Computed values

Calculations on Cr₃Co₅ (Cmmm) with optB88-vdW yield a net magnetic moment of 0.00 μB/atom. Calculations on Ptᵢ⁰ in Sr₂HfPtO₆ (C2/m) (30-atom cell, μi = μi(pure element)) with MS0 (remark: doubtful: it includes the strain energy of another functional's geometry) yield a formation energy of 6.37 eV. With PBEsol, we obtain for Ti₂Nb₄Ni₉ (Cm) a density of states within about 0.4 eV of the Fermi level of 0.959 states/eV per atom. Calculations on TaNiAl₂ (P4/mmm) with HSE06 (remark: doubtful: it includes the strain energy of another functional's geometry) yield a formation energy of -0.54 eV/atom. Calculations on the (010) facet of VPd₆Cu₅ (Cmmm) (11.7 Å thin film) with r2SCAN yield a density of states within about 0.2 eV of the Fermi level of 0.504 states/eV per atom. With PBEsol, we obtain for C_{O} (next to 2 Ga and 1 Ir) in IrGaO₄ (I4₁md) (dopant: C, 3.12%) a density of states within about 0.4 eV of the Fermi level of 0.374 states/eV per atom. With HSE06, we obtain for Sn substituting for In (site 3 of 3) in In3AlP2Sb2 (Pm) (1 in 12) a calculated widest gap near the Fermi level of 0.422 eV and a calculated gap between filled and empty levels of 0.000 eV. Calculations on V₆AlFeN₂ (Amm2) with PBEsol yield a bulk modulus of 226 GPa. Calculations on HfSn₂S₆ (C2/m) with HSE06@PBE yield a calculated smallest direct gap of 1.984 eV. With LDA, we obtain for Cu_{Co} in Ta₄RhCo (P4/mcc) (1 of 4 replaced) a density of states within about 0.4 eV of the Fermi level of 0.885 states/eV per atom. With r2SCAN, we obtain for Y₃ScBiTe₃ (Amm2) a density of 6.484 g/cm³, a mean distance to the nearest neighbour of 3.038 Å, a lattice constant a of 4.336 Å, a lattice constant b of 12.30 Å, a lattice constant c of 8.676 Å and a mean distance from Sc to its 6 nearest neighbours of 3.012 Å. With r2SCAN, we obtain for the (112̄0) facet of 211 MAX phase Ta₂AlC (4.6 Å thin film) a mean distance to the nearest neighbour of 2.268 Å, a distance between the film's outermost nuclei of 3.048 Å and a shortest distance between two atoms of 2.053 Å. With HSE06+D3, we obtain for a freestanding sheet of CdClI (P2₁/m) (number of layers: 1) a calculated band gap of 3.91 eV. With PBEsol, we obtain for Bi_{Sc} in B1 scandium monoselenide (1 of 16 replaced) a lattice constant a of 5.450 Å, a mean distance from the doped site to its 6 nearest neighbours of 2.807 Å and a change in volume per atom of 3.025 %. Calculations on alpha-zinc orthovanadate with LAK yield a calculated widest gap near the Fermi level of 3.189 eV and a calculated gap between filled and empty levels of 3.189 eV. In the lab, it shows a band gap of 2.96 eV (powder, UV-vis absorption edge with integrating sphere). Calculations on Ir₄Ag₃ (Fmmm) with PBEsol yield a density of states within about 0.4 eV of the Fermi level of 0.743 states/eV per atom.